Computed values

We ran PBE on titanium molybdenum chromium boride (TiMo₂CrB₄) in Amm2, no. 38 and found that its enthalpy of formation is -0.64 eV/atom.
When InAlAsSb in P3m1, no. 156 is calculated with PBE, the bulk modulus B0 is 49 GPa.
We ran rev-vdW-DF2 on zinc tin selenide (Zn₆SnSe₇) in I4/mmm, no. 139 and found that its density of states N(E) averaged over approximately EF ± 0.4 eV is 0.163 states/eV per atom.
We ran LDA on Ge₃Ta₅C₅Sn₃ in P3m1, no. 156 (at p = 4 GPa) and found that its density of states N(E) averaged over approximately EF ± 0.4 eV is 0.535 states/eV per atom.
In the lab, Bi2Te3 (R-3m) at ambient pressure shows a volume of 33.87 Å³/atom (diffraction). When bismuth telluride (Bi₂Te₃) in R3̄m, no. 166 (at p = 4.5 GPa) is calculated with PBE+D3(BJ), the V/N is 30.8 Å^3/atom.
We ran PBEsol on AuMn2NiO4 in Pmmm and found that its density of states N(E) averaged over approximately EF ± 0.2 eV is 0.467 states/eV per atom, its spin polarisation of the electronic states near the Fermi level is 15.75 % and its largest local spin magnetic moment μ_spin is 3.825 Bohr magnetons.
When Pt3SSe5 in R3 is calculated with PBE (remark: doubtful), the density of states N(E) averaged over approximately EF ± 0.2 eV is 0.187 states/eV per atom.
We ran optB88-vdW on tungsten molybdenum telluride (WMoTe₄) in P6̄m2, no. 187 (ε_biax = +1.5% in the (0001) plane, all other strains zero) and found that its electron band mass is 0.81 m_e.
Experimentally, VN (Fm-3m) at ambient pressure has a volume of 8.82 Å³/atom (293 K, diffraction). We ran PBE on VN in P4/nmm (at 4 GPa) and found that its V/N is 8.6 Å^3/atom.
When ZnTe (F-43m) is measured, the band gap is 2.3 eV (zincblende). When ZnTe in F-43m is calculated with PBEsol, the theoretical energy gap is 1.27 eV.
We ran PBE on rubidium mercury selenide (RbHgSe) in Cmcm, no. 63 and found that its enthalpy of formation is -0.44 eV/atom.
When Pd3HgCd3Sn in Pm (+2% biaxial strain in the (100) plane, other dimensions held) is calculated with PBE, the mean nearest-neighbor separation is 2.823 Å, the distance from palladium to the closest atom in its first coordination shell is 2.811 Å and the first-shell Pd bond distance (max.) is 3.477 Å.